How well do first-principles methods describe Th2Cu (I4/mcm)?

Lattice constant a
- calculated, r²SCAN: 7.316 Å
- experiment: 7.28 Å (CuAl2 type (C16), X-ray powder diffraction)
- experiment: 7.324 Å (C16)

Superconducting temperature
- calculated, anisotropic Eliashberg theory in PBEsol: 3.2 K
- calculated, isotropic Eliashberg theory in PBEsol: 3.1 K
- experiment: 3.49 K

Volume
- calculated, MACE-MPA-0 (machine-learned potential): 26.06 Å³/atom
- calculated, PBE: 25.64 Å³/atom
- calculated, r2SCAN+rVV10: 25.03 Å³/atom
- calculated, SevenNet-0 (machine-learned potential): 25.57 Å³/atom
- calculated, PBEsol: 24.37 Å³/atom
- calculated, r2SCAN+SOC: 25.46 Å³/atom
- calculated, PET-MAD-S 1.6 (machine-learned potential): 25.64 Å³/atom
- calculated, r²SCAN: 25.47 Å³/atom
- calculated, PET-OMat-S (machine-learned potential): 25.7 Å³/atom
- experiment: 26.00 Å³/atom (diffraction)